Calculations on silver thallium hafnium sulfide (Ag3TlHfS4) (P-43m) with BLYP yield a ΔEf of -0.8 eV atom⁻¹.
When TiO2 (phase not stated) is measured, the refractive index is 2.9 (at 488 nm, 298 K). Calculations on titania (P6_3/mmc) with GGA-PBEsol yield an absorption edge at α = 10 μm⁻¹ of 3.565 eV, a reflectivity at 589 nm of 10.31 %, a n at 589 nm of 1.946, an extinction coefficient at 589 nm of 0.000, a n at 193 nm of 1.673 and an extinction coefficient at 193 nm of 0.490.
Calculations on Ga2Al4N5As (Cm) with PET-MAD-S 1.6 (machine-learned potential) yield a Debye temperature from elastic wave velocities of 683.5 K.
Calculations on lanthanum iridium arsenide (LaIrAs) (I4_1md) (-1.5% uniaxial strain along [100]) with optB88-vdW (remark: doubtful: the average over energy may be far from the value at the Fermi level itself, and can even change the other way) yield a density of states N(E) averaged over approximately EF ± 0.2 eV of 0.566 states/eV per atom.
Calculations on the Ti-Co-Cu compound Ti5Co6Cu (Immm) with r²SCAN yield a ΔEf of -0.2 eV atom⁻¹.
Calculations on the Cr-Zn-Co-Ni compound Cr2Zn2CoNi (Amm2) with PET-OMat-S (machine-learned potential) yield a ΔEf of 0.0 eV atom⁻¹.
With PET-MAD-S 1.6 (machine-learned potential), we obtain for indium gallium aluminum phosphide (In4Ga2AlP7) (R3m) an isotropic shear modulus μ (Hill approximation) of 36.86 GPa, a VRH Young's modulus of 94.01 GPa, an elastic stiffness c11 of 124.3 GPa, an elastic stiffness c12 of 46.01 GPa, an elastic stiffness c13 of 36.41 GPa and an elastic stiffness c33 of 141.7 GPa.
Calculations on Mg4SSe2Te (Aem2) with HSE yield a 50th-percentile optical transition energy of 7.032 eV and a ΔE relative to the I-42m configuration of 5.761 meV atom⁻¹.
Calculations on Ru7IrNi2 (P3m1) with GGA-PBEsol yield a ΔEf of 0.1 eV atom⁻¹.
Calculations on Fe5Ga2Si (I4/mmm) with GGA-PBEsol yield a frequency of the lowest Γ-point optical mode (negative values denote imaginary frequencies) of 186.7 cm⁻¹.
With HSE, we obtain for calcium magnesium germanide (CaMgGe) (P-62m) (+1.6% uniaxial strain along [0001]) a computed Eg (direct) of 0.208 eV and a 50th-percentile optical transition energy of 2.493 eV.
Calculations on In3GaNAs3 (R3m) (at 2 GPa) with r²SCAN yield a volume per atom of 23 Å3/atom.
As measured, Zr2Si (I4/mcm) has a formation enthalpy of -210 kJ/mol (298 K). Calculations on dizirconium silicide (P4/nmm) with LAK (remark: doubtful: it includes the strain energy of another functional's geometry) yield a ΔEf of -0.6 eV atom⁻¹.
Calculations on the Y-Pd-Bi compound YPd2Bi (P4/mmm) (P4/mmm order with 33% unlike pairs) with MGGAC yield a computed VBM–CBM gap of 0.0 eV.
Calculations on lutetium vanadium oxide (LuVO3) (Pnma) (at 15 GPa) with r²SCAN yield a magnetic moment per atom of 0.4 μB/atom.
Calculations on Cs3Cl2Br (P-6m2) with GGA-PBEsol yield a bulk modulus B0 of 14 GPa.
With r2SCAN+D3(BJ), we obtain for C2H6Hg2O6S2 (C2/c) (at 1.5 GPa) a maximum first-shell bond length around mercury of 2.241 angstrom and a volumetric change of -5.836 %.
With r²SCAN, we obtain for PtZn7Ag (Fmm2) a density of states N(E) averaged over approximately EF ± 0.2 eV of 0.235 states/eV per atom, an isotropic shear modulus μ (Hill approximation) of 32.50 GPa, a VRH Young's modulus of 89.12 GPa, a Poisson's ratio (Voigt–Reuss–Hill average) of 0.371, a longitudinal sound velocity vl (polycrystalline) of 4.030 km/s and a vt (polycrystal) of 1.825 km/s.
With SevenNet-0 (machine-learned potential), we obtain for manganese selenide (Mn3Se4) (Fd-3m) (remark: not the ground state) a longitudinal sound velocity vl (polycrystalline) of 3.872 km/s, a vt (polycrystal) of 1.984 km/s and a Debye temperature from elastic wave velocities of 235.7 K.
Measurements on VTe2 (C2/m) at ambient pressure find a volume of 24.47 Å³/atom (diffraction). Calculations on vanadium ditelluride (P6_3mc) (at 0.5 GPa) with r2SCAN+rVV10 (remark: doubtful) yield a volume per atom of 26 Å3/atom.
With GGA-PBEsol, we obtain for Sc2C2N4O (C2/c) a ΔEf of -1.2 eV atom⁻¹.
With MACE-MPA-0 (machine-learned potential), we obtain for ScCsTe2O8 (P-3m1) a volume per atom of 22 Å3/atom.
With GGA-PBEsol, we obtain for strontium gold zinc antimonide (Sr2AuZn2Sb3) (P6_3/mmc) (at 0.5 GPa) a bulk modulus B0 of 53 GPa.
With GGA-PBEsol, we obtain for rubidium chloride (RbCl3) (R-3m) a density of 1.874 g/cm^3, an average nearest-neighbour interatomic distance of 2.533 angstrom, a lattice constant a of 5.331 angstrom, a length of lattice vector c of 20.72 angstrom and an average of the 6 shortest interatomic distances from the Rb site of 3.294 angstrom.